Ba3MnO5 [I4/mcm]; HSE06 hybrid DFT; calculated E_g (direct): 2.79 eV
Sr2CrO4 [P2_1/m]; HSE06 hybrid DFT; calculated E_g (direct): 3.51 eV [experimental value: Sr2CrO4 (I4/mmm): band gap = 0.3 eV (film, in-plane optical conductivity)]
LiAgCeCl6 [P-31c]; HSE06 hybrid DFT; calculated E_g (direct): 2.20 eV; calculated E_g^SOC: 2.04 eV; calculated smallest direct gap including spin–orbit coupling (SOC): 2.04 eV
ethylene glycol (C2H6O2); r²SCAN+rVV10; calculated E_g (direct): 6.21 eV
C12H14O6 [C222_1]; HSE06 hybrid DFT; calculated E_g (direct): 5.08 eV; calculated E_g^SOC: 5.06 eV
Cs3Pb2NpS6 [C2/m]; HSE06 hybrid DFT; calculated E_g (direct): 1.47 eV
EuLu2Te4 [P2/m]; HSE06 hybrid DFT; calculated E_g (direct): 0.82 eV
MnH10C8O12 [P-1]; HSE06 hybrid DFT; calculated E_g (direct): 3.95 eV
Hf2FePdBi2 [I-42d]; r2SCAN meta-GGA; calculated E_g (direct): 0.73 eV; calculated E_g^SOC: 0.79 eV
C15H13BrN2O [P21]; r²SCAN+rVV10; calculated E_g (direct): 3.43 eV
Ca3Fe2O6 [I4/mmm]; HSE06 hybrid DFT; calculated E_g (direct): 3.71 eV
Gd2ZnPo2O6(SO4)2 [P-1]; HSE06 hybrid DFT; calculated E_g (direct): 5.65 eV; calculated E_g^SOC: 4.91 eV